Simulation summary

double perovskite Sr2DyTaO6 was studied in HSE06 (remark: 4f levels left out), where its theoretical minimum direct band gap equals 5.56 eV.

Ba2SiSe4 [P2_1/m] was studied in r2SCAN+rVV10, where its incompressibility equals 32 GPa.

BiSiTe3 [R-3] was studied in r2SCAN+rVV10, where its enthalpy of formation equals -0.22 eV per atom.

Within optB86b-vdW, 2H-MoTe2 is found to have a volume per atom of 25.3 Å^3/atom. Measurements on MoTe2 (P63/mmc) find a volume of 24.96 Å³/atom (diffraction).

the (40-41) BaIr2O6 surface [R3] was studied in r²SCAN, where its surface energy σ equals 0.97 J m-2.

Within r2SCAN+rVV10, In3GaSnSb2Te [Cm] is found to have a net magnetic moment μ of 0.00 μB/atom.

the (1 1 1) HfNbSi surface [P4/nmm] was studied in r²SCAN, where its surface energy σ equals 2.16 J m-2.

Sc3AlC3 [Pmma] was studied in r2SCAN+rVV10, where its shear modulus equals 67 GPa and its elastic modulus equals 166 GPa.

Within r2SCAN+rVV10, Ag2CdSnSe4 [Pm] is found to have a net magnetic moment μ of 0.00 μB/atom.

Within LDA, the (1 0 0) ScRh4In3 surface [I4/mmm] is found to have a work function φ of 4.83 eV.

CuHg2AlTe4 [I-42m] was studied in HSE06, where its theoretical minimum direct band gap equals 0.92 eV and its theoretical E_gap with SO coupling equals 0.65 eV.

Within optB86b-vdW, AgBiI4 [Imma] is found to have a theoretical density of 6.02 g cm⁻³ and a formation energy ΔEcp relative to the most competing phases of 20 meV atom⁻¹.